| Compound | Symmetry | System | Theory | Remark | Result | lab value |
|---|---|---|---|---|---|---|
| orthorhombic Sc5As4Te | Immm | - | vdW-DF | - | electronic DOS in a window of about ±0.2 eV centered on the Fermi energy 0.229 states/eV per atom | - |
| triclinic C22H12N2O2S | P-1 | under an applied pressure of 0.5 GPa | HSE06+D3(BJ) | - | computed min. direct gap 1.477 eV | - |
| monoclinic NbW2S6 (niobium tungsten sulfide) | Cm | - | MS2 | doubtful: it includes the strain energy of another functional's geometry | formation energy per atom -0.89 eV atom⁻¹ | - |
| cubic FeNbF6 (iron niobium fluoride) | Fm-3m | ferromagnetic (001) sheets with alternating magnetization | vdW-DF2 | - | magnetic moment per atom 0.00 μB/atom | - |
| LaCoNiAs2 | P4/nmm | - | MACE-MPA-0 (machine-learned potential) | - | formation energy per atom -0.83 eV atom⁻¹ | - |
| Ni3In2Bi | P6/mmm | - | LDA | - | atomic volume 16.8 Å^3/atom | - |
| monoclinic C2H8CdI2N4S2 | P21/c | - | r²SCAN+D3(BJ) | - | computed min. direct gap 3.698 eV | optical gap = 3.83 eV (ultraviolet cut-off of the transmission spectrum) |
| rhombohedral PTlF6 | R-3 | - | r2SCAN | - | computed min. direct gap 6.873 eV | - |
| monoclinic NiNb2S4Se2 | C2/m | under +3.6% shear between [001] and [010] | HSE06+D3(BJ) | - | computed band-gap energy 0.00 eV | - |
| monoclinic CoPtNi2Si4 (cobalt platinum nickel silicide) | Pm | +1% strain applied along the [100] axis | PBEsol | - | atomic volume 12.5 Å^3/atom | - |
| tetragonal Rb2ZnGeSe4 | P4/nbm | - | HSE03 | doubtful: it includes the strain energy of another functional's geometry | total energy with respect to the I-42m-ordered phase 10.33 meV atom⁻¹ | - |
| Mg3N2 | P-3m1 | +3% biaxial strain in the (11-20) plane | TM | - | electron band mass 0.16 m_0 | - |
| rhombohedral Pt3O8 (platinum oxide) | R-3 | (0001) plane strained biaxially by +1% | PET-OMAD-S (machine-learned potential) | - | strain-induced change in total energy 1.927 meV atom⁻¹; mean in-plane stress (negative in compression) 2.804 GPa | - |
| tetragonal Mg-Sc-Li compound Mg2Sc2Li | I4/mmm | - | r2SCAN | doubtful: the average over energy may be far from the value at the Fermi level itself, and can even change the other way | electronic DOS in a window of about ±0.2 eV centered on the Fermi energy 0.877 states/eV per atom | - |
| tetragonal Ag2MoTe4 (silver molybdenum telluride) | I-42m | - | rev-vdW-DF2 | - | frequency of the lowest Γ-point optical mode (negative values denote imaginary frequencies) 38.47 cm^-1 | - |
| orthorhombic Ta-W-Nb compound TaW5Nb | Fmm2 | - | HSE06 | - | electronic DOS in a window of about ±0.2 eV centered on the Fermi energy 0.355 states/eV per atom | - |